Compound; Space group; Case; Functional; Remark; Result; experiment
Y5Si4; P21/c; (001) surface plane; r²SCAN; -; surface energy 1.26 J m-2; -
Ag2TeO3; P21/c; -; r²SCAN; -; bulk modulus K 38 GPa; -
AlCr3; Pm-3n; -; r²SCAN; -; "site magnetic moment (max.) 2.94 μB; net magnetization 0.00 T; magnitude of the spin polarization at the Fermi level 0.00 %; FM stabilisation energy against the most favourable competing order -157 meV per magnetic atom"; -
SnBe16Ge15As32; P-4; -; r2SCANh; -; calculated electronic band gap 1.38 eV; -
Ca7BaGe16O40; C2; -; HSE; -; calculated electronic band gap 4.49 eV; -
AlV4C3 MAX phase; -; -; r²SCAN; -; "density ρ 5.33 g/cc; energy above the convex hull of competing phases 13 meV/atom; atomisation energy per atom 6.25 eV per atom; Fermi-level density of states 0.39 per eV per atom"; density 5.16 g/cm³ (theoretical density from lattice parameters)
GaSiSe; R-3m; -; r2SCAN+rVV10; -; "density ρ 4.22 g/cc; energy above the convex hull of competing phases 4 meV/atom; atomisation energy per atom 3.96 eV per atom"; -
kesterite-type ZnCu2SiTe4; -; -; the study of doping limits (r2SCAN, against HSE06's band edges); -; "E_pin(p-type) − E_VBM -0.08 eV; upper limit of the Fermi level under n-type doping, measured down from the CBM 0.822 eV"; -
Ta5N6; P63/mcm; -; r²SCAN; -; "density ρ 13.53 g/cc; energy above the convex hull of competing phases 17 meV/atom; atomisation energy per atom 7.50 eV per atom; Fermi-level density of states 0.35 per eV per atom"; -
HfGeTe; P4/nmm; -; r²SCAN; -; volume 23.8 A^3/atom; volume 21.22 Å³/atom (diffraction)
GaInAg2Te2Se2; C2; Mg_i defect; the study of a defect (r2SCAN+rVV10, against HSE06's band edges); -; "defect formation energy E_f (E_F at midgap, most favorable chemical potentials) 1.86 eV; interstitial formation energy at mid-gap (elemental reference) -0.50 eV"; -
RuCePN; P4/nmm; -; r²SCAN; -; volume 16.4 A^3/atom; -
Mo2WO6; P42/mnm; -; r2SCAN+U+rVV10; -; magnetic moment per atom 0.00 μB per atom; -
AlScMgO4; P2/m; -; r²SCAN; -; "density ρ 3.54 g/cc; atomisation energy per atom 6.35 eV per atom"; -
MoTi2Ge6; C222; (111) surface plane; r²SCAN; -; surface energy 1.47 J m-2; -
Cd5SeS4; R3m; Sn_S defect; the study of a defect (r2SCAN+rVV10, against HSE06's band edges); -; defect formation energy E_f (E_F at midgap, most favorable chemical potentials) 2.26 eV; -
RuNa4O4; I4/m; -; r²SCAN; the magnetic order is undecided; "site magnetic moment (max.) 1.00 μB; net magnetization 0.00 T; FM stabilisation energy against the most favourable competing order 0.0 meV per magnetic atom"; -
Pt48Ta8Y8C; I4mm; spin polarisation off; r²SCAN; -; "density ρ 18.02 g/cc; atomisation energy per atom 6.62 eV per atom; Fermi-level density of states 0.351 per eV per atom"; -
CdZr2Ti2N3; P63/mmc; (0001) surface; r²SCAN; -; surface energy 1.63 J m-2; -
AgMg15Si16O48; Cmm2; -; HSEsol; -; ΔH_f -2.72 eV per atom; -
glaserite-type V2ScK3O8; -; -; r²SCAN; -; "shear modulus 34 GPa; Young's modulus E 84 GPa"; -
Ta3N5; Cmcm; -; the RPA on formation and cohesion (on r2SCAN's orbitals); -; "compound formation energy from RPA total energies -1.06 eV per atom; RPA cohesive energy 7.07 eV per atom"; formation enthalpy -849.8 kJ/mol (powder, high-temperature oxide melt drop solution calorimetry)
Sc3Ni2Al4; P-6; -; r²SCAN; -; "density ρ 4.01 g/cc; energy above the convex hull of competing phases 12 meV/atom; atomisation energy per atom 4.60 eV per atom; Fermi-level density of states 0.30 per eV per atom"; -
orthorhombic As2O5; -; -; r²SCAN; -; volume 12.3 A^3/atom; volume 12.07 Å³/atom (diffraction)
AlLaCa; P63/mmc; -; r²SCAN; -; average vacancy-set energy 1.80 eV; -
BaGe2O5; Cmce; La_Ba defect; a hydrogen-like model (on r2SCAN's band mass); a hydrogen-like estimate; "HSE06 donor charge transition level below the conduction band minimum 0.02 eV; depth of the deepest CTL from the closest band edge (HSE06 hybrid functional) 0.02 eV"; -
Bi2BaLi2; I4/mmm; -; HSEsol; -; volume 28.0 A^3/atom; -
SnLa3O6; R-3; Al_Sn defect; r2SCAN, against HSE06's band edges; -; "depth of the donor charge transition level from the CBM 1.80 eV; E_A − E_V 1.51 eV; deepest defect energy level (above the VBM or below the CBM, whichever is closer) 1.51 eV"; -
Rb3GeSe3; C2/c; (20-1) surface; r2SCAN+rVV10; -; surface energy 0.40 J m-2; -
Zn3Sc3O; Fd-3m; (331) surface plane; r²SCAN; -; surface energy 1.63 J m-2; -
MgPt3O6; Cmmm; (021) surface; r²SCAN; -; ΔE_ads(H2O) at a metal/metalloid cation site -1.15 eV; -
Sc8Te; I4/mmm; (301) surface plane; r2SCAN+rVV10; -; electron work function 3.68 eV; -